Calculated properties

| Formula | Space group | System | Functional | Atomic volume [Å^3/atom] | expt. |
|---|---|---|---|---|---|
| CsCl-type RhIn | Pm-3m | - | LDA | 15.7 | volume 16.32 Å³/atom (diffraction) |
| triclinic PtS$_4$Se$_2$Te$_2$Ti$_3$ | P1 | - | r²SCAN+D3(BJ) | 21.9 | - |
| rhombohedral AsBi$_3$Se$_6$ | R3m | +2% (0001) biaxial strain | SevenNet-0+D3(BJ) (machine-learned potential) | 27.3 | - |
| hexagonal CLa$_2$Se | P6$_3$/mmc | - | HSE | 24.9 | - |
| KLi2VSe4 | I-42m | - | r²SCAN | 25.9 | - |
| rock-salt GaP | Fm-3m | - | GAM | 17.1 | GaP (F-43m): volume 20.24 Å³/atom (diffraction) |
| cubic GeInNi | F$\bar{4}$3m | - | r²SCAN | 17.4 | - |
| Ag2Al2SeS3 | C2 | - | LDA | 20.9 | - |